DFT results

AM05 gives cubic Laves phase Cr2Nb (uniaxial strain ε = +1.6% along [001]) a volume of 13.5 Å³/atom. Experimentally, unstrained Cr2Nb (Fd-3m) has a volume of 14.13 Å³/atom (diffraction).